DFT results

Task: estimate the PBEsol result for Al2SiTe [I-42d, No. 122].
Answer: lowest optical phonon at the zone centre (negative if imaginary) 69.33 cm⁻¹

Q: What does PBEsol give for Sc4Bi3Te [Cmmm, No. 65]?
A: The formation energy is -0.86 eV per atom.

Task: estimate the HSE06 result for CuNiSb [P4/nmm, No. 129].
Answer: volume 15.5 Å³ per atom

Task: estimate the r2SCAN+rVV10 result for GeSnS2Se2 [Pm, No. 6].
Answer: volume 23.0 Å³ per atom

Task: estimate the HSE06 result for Cu3ScIn2O6 [C2/m, No. 12].
Answer: calculated band gap 2.40 eV

Task: estimate the DD-r2SCANH result for SrO2 [Cmcm].
Answer: calculated band gap 6.36 eV

Q: What does PET-OMAD-S (machine-learned potential) give for Mg2BeHgZn2Te4S2 [P1, No. 1]?
A: The transverse speed of sound in a polycrystal is 1.972 km/s and the elastic Debye temperature is 221.8 K.

Task: estimate the HSE06 result for Li2MgZnH6 [R3, No. 146].
Answer: volume 8.9 Å³ per atom

Q: What does PBEsol give for Pb2Sn2SeTe3 [R3m, No. 160]?
A: The volume is 31.0 Å³ per atom.

Q: What does PET-OMAD-S (machine-learned potential) give for TiRuAl2 [P4/mmm]?
A: The formation energy is -0.49 eV per atom.

Task: estimate the PBEsol result for Ir2CuZn [C2/m, No. 12].
Answer: bulk modulus 254 GPa

Task: estimate the r2SCAN result for SrCaSn2S4 [P2/m].
Answer: hole mass (harmonic mean over directions) 0.337 m_e and highest zone-centre vibration of the computed cell 252.5 cm⁻¹

Task: estimate the HISS result for MgV2O5 [Cmcm, No. 63].
Answer: calculated band gap 4.84 eV

Task: estimate the r2SCAN result for LiNb3O8 [Cm, No. 8] (at 4 gigapascals).
Answer: calculated band gap 2.85 eV
As measured, LiNb3O8 (P21/c) at ambient pressure has a band gap of 3.89 eV (powder, optical absorption edge).

Q: What does r2SCAN-L give for Co2NiGe2 [R3m, No. 160] (at 12 gigapascals)?
A: The density of states within about 0.2 eV of the Fermi level is 0.487 states/eV per atom.

Q: What does r2SCAN give for ordered Sn0.25Ge0.75 [Pmn2_1, No. 31]?
A: The volume is 25.7 Å³ per atom.

Task: estimate the r2SCAN result for RuCoNiAl3 [P4mm, No. 99] ((001) biaxial strain, ε∥ = +2%, ε⊥ = 0).
Answer: resistivity at 300 K 9.9 μΩ cm

Q: What does HSE06 give for LiCaP [P-62m, No. 189]?
A: The calculated band gap is 2.19 eV.

Q: What does r2SCAN give for ordered PtSe0.25S0.75 [I-42m, No. 121] (remark: doubtful: the cell and its end members may not have kept one structure)?
A: The energy of mixing from PtS and PtSe in the P42/mmc structure is 16.13 meV/atom.

Task: estimate the AM05 result for AlGa2P2Sb [Cm, No. 8] (+2% equibiaxial strain in (100)).
Answer: volume 23.5 Å³ per atom

Task: estimate the PBEsol result for WCuAl [P3_112, No. 151].
Answer: formation energy 0.20 eV per atom

Task: estimate the PET-OMat-S (machine-learned potential) result for zinc-blende ZnSe [F-43m] (+1% uniaxial strain along [110]).
Answer: volume 23.7 Å³ per atom
Experiment gives unstrained ZnSe (F-43m) a volume of 22.76 Å³/atom (diffraction).

Task: estimate the PBEsol result for CaRuPb2O6 [R-3, No. 148].
Answer: elastic constant C13 68.79 GPa, elastic constant C33 150.5 GPa, elastic constant C44 42.69 GPa, largest spin moment on one atom 0.823 μB, Poisson's ratio (Hill average) 0.325 and longitudinal speed of sound in a polycrystal 4.470 km/s

Q: What does PBEsol give for Co3Al2Si [P4/mmm, No. 123]?
A: The bulk modulus is 204 GPa.